First-principles data

Task: estimate the DFT-PBEsol result for La2 O6 Pb1 Zr1 (space group P21/c).
Answer: hole mass (harmonic mean over directions) 1.645 m_e

Task: estimate the DFT-r2SCAN result for PdCo3Ge2Si2 (space group Pm).
Answer: density of states within about 0.2 eV of the Fermi level 0.316 states/eV per atom

Task: estimate the PBE+D3(BJ) result for Ag1 Ga1 H4 O4 (space group P2/m).
Answer: calculated smallest direct gap 1.056 eV

Task: estimate the DFT (LDA) result for Ge1 Rb2 Se3 (space group C2/m).
Answer: mean electron mass 0.86 m_e

Task: estimate the DFT-r2SCAN result for zinc-blende GaAs (space group F-43m) (remark: without LO-TO splitting).
Answer: top optical phonon 265 cm-1
Experiment gives it a highest zone-centre phonon of 269 cm⁻¹ (far-infrared ellipsometry).

Q: What does SevenNet-0 (machine-learned potential) give for Fe1 Ti1 (space group Pm-3m)?
A: The volume is 12.9 Å³/atom.
Measurements on it find a volume of 13.18 Å³/atom (diffraction).

Q: What does GFN1-xTB (tight binding) give for CoSi (space group P63/mmc)?
A: The energy relative to the P213 structure is 174.3 meV/atom.

Q: What does HSE06+D3(BJ)-ATM give for delafossite ScCuO2 (space group R-3m)?
A: The calculated band gap is 3.59 eV.
In the lab, it shows an optical gap of 3.88 eV (3-layer polytype, powder, UV-vis absorption spectra).

Task: estimate the MACE-MPA-0 (machine-learned potential) result for S1 Te5 Zn6 (space group P31m) (remark: without LO-TO splitting).
Answer: top optical phonon 262 cm-1

Q: What does DFT-r2SCAN give for Ag6 In1 Sn1 (space group Pmm2)?
A: The density of states within about 0.2 eV of the Fermi level is 0.294 states/eV per atom.

Q: What does rigid-ion Morse (force field) give for MgZn7O8 (space group Pm) (-1.5% uniaxial strain along [001])?
A: The volume is 11.6 Å³/atom.

Task: estimate the PET-OMat-S (machine-learned potential) result for C2 Si1 V1 (space group P3m1).
Answer: bulk modulus 195 GPa

Task: estimate the DFT-PBE result for Bi1 F3 (space group Pnma) (-3% biaxial strain in the (001) plane) (remark: doubtful).
Answer: hole mass (harmonic mean over directions) 2.432 m_e

Task: estimate the optB86b-vdW result for N4 Nb2 Ti1 Zr1 (space group R3m) (-1% biaxial strain in the (0001) plane).
Answer: density of states within about 0.2 eV of the Fermi level 0.416 states/eV per atom

Q: What does DFT-PBEsol give for Bi2 Cl1 O4 Y1 (space group P4/mmm) (+0.75% uniaxial strain along [001])?
A: The hole mass (harmonic mean over directions) is 0.866 m_e, the energy relative to the unstrained cell is 0.252 meV/atom and the uniaxial stress, positive in tension is 0.638 GPa.

Task: estimate the DFT-PBEsol result for 4H-SiC (+1% biaxial strain in the (11-20) plane).
Answer: static permittivity 10.7
Experiment gives unstrained SiC (4H, P63mc) a static permittivity of 10.2.